First-principles data

F₆KLaPb in P3 | r2SCAN+rVV10 (remark: doubtful) | mean atomic volume 15.2 A^3/atom
KNbO3 in Amm2 | MACE-MPA-0 (machine-learned potential) | mean atomic volume 13.7 A^3/atom; vs experiment: volume = 12.94 Å³/atom (diffraction)
Cu₂Ni in Cmcm | AM05 | mean atomic volume 11.0 A^3/atom
ordered Hf₀.₇₅Ti₀.₂₅N in Pmm2 | HSE03+SOC | density of electronic states g(E) within roughly 0.2 eV on either side of the Fermi level 0.218 states/eV per atom